When Y (P63/mmc) is measured, a = 3.648, c = 5.732 Å (literature value to which the La-Y film series was scaled).
Task: estimate the revPBE+D3 result for hcp Y.
Answer: a-axis length 3.598 Å and cell parameter along the c axis 5.586 Å

Measurements on SnSe (Pnma) find a = 11.5, b = 4.15, c = 4.44 Å (orthorhombic GeS-type layered (gamma phase), ceramic, 300 K, Pnma setting, powder XRD, on the paper's own axes).
Q: What does vdW-DF-cx give for orthorhombic SnSe (space group Pnma)?
A: The a-axis length is 11.472 Å, the length of lattice vector b is 4.170 Å and the cell parameter along the c axis is 4.384 Å.

When CsSmCdSe3 (Cmcm) is measured, a = 4.3, b = 15.779, c = 11.201 Å (153 K, diffraction, on the paper's own axes).
Q: What does HSEsol give for orthorhombic CsSmCdSe3 (space group Cmcm)?
A: The a-axis length is 4.286 Å, the length of lattice vector b is 15.882 Å and the cell parameter along the c axis is 11.158 Å.

Experiment gives Nb3Al (Pm-3n) a = 5.187 Å (experimental column of Table I).
Task: estimate the r²SCAN-L result for A15 Nb3Al.
Answer: a-axis length 5.185 Å